orthorhombic PrPdGa$_2$ (Cmcm, no. 63) by DFT-r2SCAN (remark: 4f levels left out) => calculated energy gap 0.00 eV
Ge5Te2S8 (I-4) by DD-r²SCANH with spin-orbit coupling => calculated energy gap 2.76 eV
Mg4CdTeSe4 (Imm2) by r²SCAN+rVV10 => calculated energy gap 2.01 eV
BaNiO2 (Pnma, no. 62) by DFT-HSE06 => calculated energy gap 3.11 eV
Ge6IrNbO24Zn8 (No. 2), start: r²SCAN by GW (G0W0 from r²SCAN) => calculated energy gap 2.57 eV
tetragonal TaVO$_4$ (I4$_1$md, no. 109) by DFT-HSE06 => calculated energy gap 2.75 eV
hexagonal ZrN (zirconium nitride) (P6$_3$/mmc, no. 194) by r²SCAN+rVV10 => calculated energy gap 0.00 eV [lab value: ZrN (Fm-3m): band gap = 0 eV (a metal, no gap)]
trigonal Na$_2$LiSi$_2$B$_6$ (P$\bar{3}$m1, no. 164) by DFT-HSE06 => calculated energy gap 1.90 eV